Calculated properties

In the lab, Sn4Rh (P3121) at ambient pressure shows a = 6.784, c = 8.616 Å (single crystal, 300 K, X-ray diffraction). When trigonal Sn4Rh (P3121, No. 152) (P = 1 GPa) is calculated with DFT (r2SCAN), the lattice parameter along the a axis is 6.805 Å, the c lattice constant is 8.624 Å, the ρ is 8.322 g/cm3, the mean NN distance is 2.754 Å, the shortest bond length from Rh to its first coordination sphere is 2.721 Å and the longest Rh–X distance (X = first-shell neighbor) is 2.846 Å.
We ran MACE-MPA-0 (machine-learned potential) on Sr3ZnO4 (Amm2) and found that its min. optical phonon freq. at Γ (imag. as negative) is -76.27 cm^-1.
We ran BLYP on cubic CdHg2La (Fm-3m, No. 225) (in the unit cell of LaHg2Tl) and found that its calculated band gap is 0.00 eV.
When tetragonal ZnPb2SeTe2 (I4/mmm, No. 139) is calculated with DFT (r2SCAN), the ρ is 7.204 g/cm3, the mean NN distance is 2.691 Å, the lattice parameter along the a axis is 4.576 Å, the c lattice constant is 17.91 Å and the average of the 6 shortest interatomic distances from the Zn site is 3.027 Å.
As measured, unstrained MgF2 (P42/mnm) has a volume of 10.88 Å³/atom (diffraction). We ran DFT-PBEsol on rutile magnesium difluoride ((001) biaxial strain, ε = -3%) and found that its average volume per atom is 10.5 Å³/atom.
We ran DFT (r2SCAN) on InAl6P6Sb (R3m) (on the lattice of GaAl6P6Sb) and found that its mean NN distance is 2.370 Å and its average of the 4 shortest interatomic distances from the In site is 2.483 Å.
When CdRhCo2C (P4/mmm) is calculated with SevenNet-0 (machine-learned potential), the shear modulus (VRH average) is 64.23 GPa, the modulus of elasticity (Hill average) is 172.7 GPa, the single-crystal elastic constant C11 is 296.1 GPa, the single-crystal elastic constant C12 is 112.9 GPa, the single-crystal elastic constant C13 is 119.5 GPa and the single-crystal elastic constant C33 is 375.6 GPa.
We ran AK13 on ZrSn2S3Se3 (Cm) (remark: doubtful) and found that its harmonic average of the effective mass of holes over crystal directions is 0.475 m_0.